Calculations on Fr2AgCmBr6 [Fm-3m, no. 225] with r2SCAN+rVV10 yield a calculated least direct gap of 2.89 eV and a calculated band gap with spin-orbit coupling of 2.66 eV.
Calculations on Mn2IBrCl2 [R3m] with DFT-HSE06 yield a calculated least direct gap of 3.49 eV and a calculated band gap with spin-orbit coupling of 2.63 eV.
With DFT-HSE06, we obtain for Fe2Sr2O5 [Ima2, no. 46] a calculated least direct gap of 3.30 eV. In the lab, Fe2Sr2O5 (Ima2) shows a band gap of 2.0 eV (film, optical transmission edge).
With DFT-HSE06, we obtain for AmFeSr2O6 [Fm-3m, no. 225] a calculated least direct gap of 2.40 eV.
Calculations on PdRb2Br2Cl2 [Pmm2, no. 25] with DFT-HSE06 yield a calculated least direct gap of 2.87 eV and a calculated band gap with spin-orbit coupling of 2.75 eV.
Calculations on AgAcOSe [P4/nmm, no. 129] with DFT-HSE06 yield a calculated least direct gap of 1.95 eV, a calculated band gap with spin-orbit coupling of 1.79 eV and a calculated least direct gap with spin-orbit coupling of 1.79 eV.
With r2SCAN+U+rVV10, we obtain for HgInVCl6 [C2] a calculated least direct gap of 0.67 eV and a calculated band gap with spin-orbit coupling of 0.63 eV.
With DFT-HSE06, we obtain for Np2YCs3Se6 [C2/m, no. 12] a calculated least direct gap of 1.79 eV.
Calculations on NiK6Cl8 [Fm-3m, no. 225] with r2SCAN+U+rVV10 yield a calculated least direct gap of 3.95 eV.
Calculations on Al2CuSe3I [Cm, no. 8] with DFT-HSE06 yield a calculated least direct gap of 2.44 eV, a calculated band gap with spin-orbit coupling of 2.38 eV and a calculated least direct gap with spin-orbit coupling of 2.41 eV.
With DFT-HSE06, we obtain for InNaCs2Br4 [P2/m, no. 10] a calculated least direct gap of 3.68 eV and a calculated band gap with spin-orbit coupling of 3.43 eV.
Calculations on AuCuCsBr6 [P1, no. 1] with r2SCAN+rVV10 yield a calculated least direct gap of 0.90 eV and a calculated band gap with spin-orbit coupling of 0.76 eV.
Calculations on AlCaSiH [P3m1, no. 156] with DFT-HSE06 yield a calculated least direct gap of 1.69 eV and a calculated band gap with spin-orbit coupling of 0.89 eV.
Calculations on C14H10CdN6S2 [P-1, no. 2] with r2SCAN+rVV10 yield a calculated least direct gap of 2.18 eV.
Calculations on RhRaLiF6 [P312, no. 149] with DFT-HSE06 yield a calculated least direct gap of 4.60 eV, a calculated band gap with spin-orbit coupling of 4.46 eV and a calculated least direct gap with spin-orbit coupling of 4.47 eV.
With GW (G0W0 from r2SCAN), we obtain for Cd5Te4S [R3m] a calculated least direct gap of 1.37 eV, a quasiparticle weight at valence top of 0.77, a quasiparticle weight at conduction bottom of 0.78, a calculated band gap with spin-orbit coupling of 1.11 eV and a calculated least direct gap with spin-orbit coupling of 1.11 eV.
With r2SCAN+rVV10, we obtain for C5H11CuNO7S [P21] a calculated least direct gap of 1.62 eV.
With DFT-HSE06, we obtain for CaBi2O7B2 [Pnma, no. 62] a calculated least direct gap of 4.38 eV, a calculated band gap with spin-orbit coupling of 3.84 eV and a calculated least direct gap with spin-orbit coupling of 3.84 eV.
Calculations on Fr2RuCl6 [Fm-3m] with DFT-HSE06 yield a calculated least direct gap of 1.84 eV.
Calculations on Rb2CdU2Te6 [C2/m] with DFT-HSE06 yield a calculated least direct gap of 1.89 eV.
Calculations on UAc3Na3S8 [R-3m, no. 166] with DFT-HSE06 yield a calculated least direct gap of 2.71 eV.
Calculations on TcCsHCl6 [Cm, no. 8] with DFT-HSE06 yield a calculated least direct gap of 3.06 eV.
Calculations on Np2AcCs3Te6 [C2/m, no. 12] with DFT-HSE06 yield a calculated least direct gap of 2.05 eV.
Calculations on Ga2Fr2Sb2O7 [P-3m1, no. 164] with DFT-r2SCAN yield a calculated least direct gap of 4.00 eV, a calculated band gap with spin-orbit coupling of 3.94 eV and a calculated least direct gap with spin-orbit coupling of 3.98 eV.